Simulation summary

At the PBEsol level, antifluorite Li2S (Fm-3m) (remark: doubtful) shows a lattice constant a of 5.651 Å, a mean distance to the nearest neighbour of 2.447 Å, a shortest distance from Li to its first shell of neighbours of 2.447 Å and a longest distance from Li to its first shell of neighbours of 2.447 Å. Measurements on it find a = 5.7 Å (fluorite).
At the EAM (force field) level, WTa (P4/nmm, tetragonal) shows a volume of 16.8 Å³ per atom.
According to LDA, IrAl2 (P4/mmm, tetragonal) has a volume of 16.4 Å³ per atom.
At the LDA level, ordered Cd0.25Zn0.75S (Cm, monoclinic) shows a calculated band gap of 1.71 eV. In the lab, Cd0.25Zn0.75S (alloy, P63mc) shows a band gap of 3.2 eV (film, optical absorption).